Q: What does r²SCAN give for TaCa2Te4 (Cm, No. 8)?
A: The volume is 32.0 Å³ per atom.

Q: What does r2SCAN+rVV10 give for NaBiO2 (Fdd2)?
A: The volume is 15.0 Å³ per atom.
In the lab, NaBiO2 (C2/c) shows a volume of 15.60 Å³/atom (diffraction).

Q: What does r2SCAN+rVV10 give for Bi2InTe3 (C2/m)?
A: The volume is 43.3 Å³ per atom.

Q: What does r²SCAN give for Ti2TcO6 (P2/m)?
A: The volume is 10.6 Å³ per atom.